Calculated properties

According to BEEF-vdW, cubic SZn has a lattice constant a of 5.472 Å. Experimentally, SZn (F-43m) has a = 5.41 Å (cubic, 300 K).

According to PBE+D3, AgLaSb2 (space group P4/nmm) has a formation energy of -0.78 eV/atom.

At the vdW-DF3-opt2, Reuss's bound, as under hydrostatic pressure level, Ca(OH)2 (space group P-3m1) shows a bulk modulus of 36 GPa. Experimentally, Ca(OH)2 (P-3m1) has a bulk modulus of 32.4 GPa (trigonal portlandite (brucite group), single crystal, Brillouin spectroscopy).

According to BEEF-vdW, with its ensemble's spread, FeTi (space group Pm-3m) has a formation energy of -0.38 eV/atom. Experiment gives it a formation enthalpy of -45 kJ/mol (at 298 K, by solution calorimetry).